Computed values

SiGe (#119), -2.4% biaxial strain in the (001) plane, other dimensions held / PET-OMAD-S (machine-learned potential) / frequency of the lowest Γ-point optical mode (negative values denote imaginary frequencies): 73.53 cm-1
Hg2Zn2S3Se (#156), +1.2% biaxial strain in the (11-20) plane / Stillinger-Weber (force field) / V/N: 23.3 Å^3/atom
corundum-type In2O3 (#167) / DFT-LDA / V/N: 12.6 Å^3/atom [experimental value: volume = 12.61 Å³/atom (diffraction)]
Ba2Cd2BiAsF2 (P4mm), -1% biaxial strain in the (001) plane / GGA-PBE / strain component in the direction normal to (001): 1.151 %
BeGeP2 (#160) / GGA-PBE / E_form: -0.21 eV per atom
Sr2PH (#123) / GGA-PBE / c33: 90.37 GPa / c44: 14.11 GPa / Hill-averaged Poisson ratio: 0.224 / longitudinal wave velocity of the polycrystalline aggregate: 4.653 km/s / S-wave velocity of the polycrystalline material: 2.776 km/s / elastic Debye temperature θ_D: 312.0 K
BiSbSe2 (#156) / PBE+D3(BJ) / E_form: -0.30 eV per atom
TlCrTe2 (#123) / GGA-PBE / V/N: 28.0 Å^3/atom